{"compound": "Cd6S3Se2Te", "space_group": "No. 8", "method": "DFT-LDA", "min. Cd–1NN distance [Å]": 2.489, "maximum first-shell Cd–neighbour separation r_max [Å]": 2.752}
{"compound": "ordered ZnS0.5Se0.5", "space_group": "No. 115", "system": "+1% biaxial strain in the (001) plane", "method": "PET-OMat-S (machine-learned potential)", "average volume per atom [A^3/atom]": 22.1}
{"compound": "D03 Mn3Ga", "system": "on the lattice of Ru3Ga", "method": "DFT-LDA", "near-Fermi-level density of states (DOS, window half-width ≈ 0.2 eV) [states/eV per atom]": 1.554, "mean magnitude of the group velocity on the Fermi surface [10⁵ m/s]": 1.186, "spin polarisation in the vicinity of the Fermi level [%]": 54.24, "maximum atom-resolved spin moment [μB]": 2.383, "lab value": "unstrained Mn3Ga (I4/mmm): ordered moment = 2 μB (powder, for Mn, neutron diffraction)"}
{"compound": "ordered Ta0.25Nb0.75S2", "space_group": "No. 10", "system": "-1.5% biaxial strain in the (001) plane", "method": "GFN1-xTB (tight binding)", "remark": "doubtful: this method may have relaxed the cell to another structure than the given one", "near-Fermi-level density of states (DOS, window half-width ≈ 0.4 eV) [states/eV per atom]": 1.108, "ΔE vs. the undeformed cell [meV atom⁻¹]": 3.658, "average in-plane normal stress (+ tensile, − compressive) [GPa]": -2.590}
{"compound": "CaCu5-type lanthanum pentanickel", "method": "GGA-PBE", "average volume per atom [A^3/atom]": 14.4, "lab value": "volume = 14.42 Å³/atom (diffraction)"}
{"compound": "ordered GeS0.25Se0.75", "space_group": "No. 6", "system": "+3.6% biaxial strain in the (001) plane", "method": "DFT-LDA", "hole effective mass mh* harmonically averaged over directions [m_0]": 0.684}
{"compound": "HfNb2TiSi8", "space_group": "No. 38", "method": "MACE-MPA-0 (machine-learned potential)", "average volume per atom [A^3/atom]": 15.1}
{"compound": "ZnTe (zinc telluride)", "space_group": "No. 216", "system": "-1% biaxial strain in the (001) plane", "method": "GGA-PBE", "computed band gap [eV]": 1.09, "lab value": "unstrained ZnTe (F-43m): band gap = 2.39 eV (2 K)"}
{"compound": "ordered RuGe0.25Si0.75", "space_group": "No. 146", "method": "r2SCAN meta-GGA", "remark": "doubtful: the gap is so narrow that the bands may be inverted", "electron band mass [m_0]": 1.16}
{"compound": "MgTiO3", "space_group": "P4mm", "method": "GGA-PBE", "formation energy [eV per atom]": -2.76, "lab value": "MgTiO3 (R-3): formation enthalpy = -1571.1 kJ/mol (298 K)"}
{"compound": "GdFeO3-type barium zirconium trisulfide", "system": "+1% biaxial strain in the (100) plane", "method": "r2SCAN meta-GGA", "lowest q = 0 optical phonon frequency ν_opt (minus sign if imaginary) [cm⁻¹]": 48.35}
{"compound": "B2 CoAl", "space_group": "Pm-3m", "system": "-0.5% biaxial strain in the (001) plane", "method": "DFT-LDA", "average volume per atom [A^3/atom]": 10.8}
{"compound": "rutile NiF2", "space_group": "P42/mnm", "system": "+1% biaxial strain in the (001) plane", "method": "DFT-LDA", "remark": "doubtful", "ΔE vs. the undeformed cell [meV atom⁻¹]": 0.893, "average in-plane normal stress (+ tensile, − compressive) [GPa]": 1.402}
{"compound": "Ta2NbSi6", "space_group": "No. 21", "system": "+2.4% biaxial strain in the (001) plane", "method": "PET-OMAD-S (machine-learned potential)", "ΔE vs. the undeformed cell [meV atom⁻¹]": 16.41, "average in-plane normal stress (+ tensile, − compressive) [GPa]": 7.308}
{"compound": "AuIn", "space_group": "No. 8", "method": "r2SCAN meta-GGA", "formation energy [eV per atom]": -0.11, "lab value": "AuIn (phase not stated): formation enthalpy = -10.8 kcal/mol, or -0.234 eV/atom (298.15 K)"}
{"compound": "rock-salt lanthanum monotelluride", "method": "WC", "average volume per atom [A^3/atom]": 32.7, "lab value": "volume = 33.22 Å³/atom (diffraction)"}
{"compound": "2H-carborundum", "system": "started as wurtzite", "method": "GGA-PBE", "formation energy [eV per atom]": -0.23, "lab value": "SiC (3C, F-43m): formation enthalpy = -62.7 kJ/mol (298 K)"}
{"compound": "MgSiO3 (magnesium metasilicate)", "space_group": "No. 161", "system": "+1.2% biaxial strain in the (0001) plane", "method": "r2SCAN meta-GGA", "electron band mass [m_0]": 0.42}
{"compound": "wurtzite GaAs", "space_group": "P63mc", "method": "PBE+D3", "bulk modulus B0 [GPa]": 65, "lab value": "GaAs (F-43m): bulk modulus = 74.8 GPa"}
{"compound": "TaCr4C5", "space_group": "No. 166", "method": "rev-vdW-DF2", "near-Fermi-level density of states (DOS, window half-width ≈ 0.2 eV) [states/eV per atom]": 0.833}
{"compound": "Ca2CrOF6", "space_group": "No. 9", "method": "PBE+U", "total magnetic moment per atom [μB/atom]": 0.20}
{"compound": "SnSiS2Se2", "system": "freestanding sheet, -1.2% biaxial strain in its plane", "method": "PBEsol+D3(BJ)", "remark": "doubtful", "ionization energy [eV]": 5.39}
{"compound": "ThP2C", "space_group": "R-3m", "method": "r2SCAN meta-GGA", "formation energy [eV per atom]": -0.07}
{"compound": "ordered Ge0.125Si0.875", "space_group": "No. 25", "system": "+4.5% shear strain between [100] and [010]", "method": "DFT-LDA", "ΔE vs. the undeformed cell [meV atom⁻¹]": 6.255, "shearing stress [GPa]": 2.248}